* InGaB4 (space group Immm): MACE-MPA-0 (machine-learned potential) (remark: doubtful: it relaxed to a cell whose proportions differ from the given one's by over 8%) lowest Γ-point phonon frequency excluding acoustic modes (imaginary reported as negative) -117.7 1/cm
* CuBeSe2 (space group I-42d): hybrid DFT (HSE06) computed band gap 0.00 eV
* Rb2KCu3Bi2 (space group R-3m), at the lattice parameters of Rb2KCu3Sb2: hybrid DFT (HSE06) onset energy of strong light absorption (abs. coeff. 10/μm) 2.379 eV, spectral reflectance at 589 nm 30.47 %, optical constant n at 589 nm 3.462, imaginary refractive index (589 nm) 0.068, optical constant n at 193 nm 1.090, imaginary refractive index (193 nm) 1.410
* La2MnFeO6 (space group R-3): SCAN computed band gap 0.00 eV
* SrPd3Au2 (space group P6/mmm): DFT (PBEsol) density of states within about 0.2 eV of the Fermi energy 0.592 states/eV per atom
* Co2Pd3Ni (space group C2/m): MACE-MPA-0 (machine-learned potential) shear modulus (VRH average) 81.84 GPa, aggregate Young's modulus Y (VRH) 212.6 GPa, νH 0.299, longitudinal sound speed in the polycrystalline material 5.278 km/s, polycrystalline shear wave velocity 2.826 km/s, ΘD (elastic) 395.7 K
* tetragonal WO3 (space group P4/ncc), [001] axis strained uniaxially by +1.5%: DFT (r2SCAN) (remark: doubtful) spectral reflectance at 589 nm 24.71 %
* In5Te6 (space group C2/m), -3% (010) biaxial strain: DFT (r2SCAN) lattice parameter a 7.261 Å, unit-cell parameter b 13.28 Å, unit-cell edge length c 7.281 Å, volumetric mass density 6.729 g cm⁻³, nearest-neighbor distance averaged over all atoms 2.975 Å, minimum first-shell distance around Te 2.974 Å
* MoW3Rh8 (space group Pm): DFT (r2SCAN) volumetric mass density 14.29 g cm⁻³, nearest-neighbor distance averaged over all atoms 2.693 Å
* VAg3 (space group I4/mmm): DFT (r2SCAN) (remark: not the ground state) maximum spin magnetic moment on a single atom 2.866 μ_B
* LaRuAl (space group C2/m): PBEsol+DMFT largest persistent d-electron local moment in the paramagnet 0.078 μ_B, largest instantaneous d-shell magnetic moment 1.451 μ_B, quasiparticle mass enhancement 1.074
* Sb2Se2S (space group R3m): hybrid DFT (HSE06) (remark: doubtful: it includes the strain energy of another functional's geometry) enthalpy of formation -0.18 eV atom⁻¹
* Li3LaAs2 (space group P-3m1): hybrid DFT (HSE06) enthalpy of formation -1.17 eV atom⁻¹
* W2Mo2CrN5 (space group P3m1), P3m1-ordered, unlike-pair fraction 4%: DFT (PBEsol) density of states within about 0.4 eV of the Fermi energy 0.612 states/eV per atom, energy per atom referenced to the P3m1-ordered phase with 9% unlike pairs 8.304 meV atom⁻¹
* Li3BiO4 (space group I-43m), at the lattice parameters of Li3NbO4: DFT (PBEsol) onset energy of strong light absorption (abs. coeff. 10/μm) 2.118 eV, spectral reflectance at 589 nm 20.36 %, optical constant n at 589 nm 2.549, imaginary refractive index (589 nm) 0.455, optical constant n at 193 nm 2.903, imaginary refractive index (193 nm) 0.454
* MnPd2In (space group I4/mmm): DFT (PBEsol) V/N 15.5 Å^3/atom
* In5SbAs4 (space group I4/mmm), under 0.5 GPa: DFT (PBEsol) V/N 23.4 Å^3/atom
* HgMn6Se7 (space group I-4m2): PBEsol+DMFT largest persistent d-electron local moment in the paramagnet 4.819 μ_B, largest instantaneous d-shell magnetic moment 4.837 μ_B
* Y3C2 (space group R-3m): DFT (r2SCAN) V/N 21.5 Å^3/atom
* Hf2PdSb3 (space group P-4m2): TPSS density of states within about 0.2 eV of the Fermi energy 0.522 states/eV per atom
* C32H34N2O2Se2 (space group P-1): rVV10 computed minimum direct energy gap 0.872 eV
* Rh5Cu2 (space group Immm): hybrid DFT (HSE06) computed band gap 0.00 eV
* Ti4Ag3 (space group I4/mmm): WC (remark: doubtful: it includes the strain energy of another functional's geometry) enthalpy of formation -0.08 eV atom⁻¹
* C8H5ClN4 (space group P-1), under 1.5 GPa: r2SCAN+D3(BJ) V/N 9.9 Å^3/atom; vs lab value: C8H5ClN4 (P-1) at ambient pressure: volume = 11.48 Å³/atom (187 K, diffraction)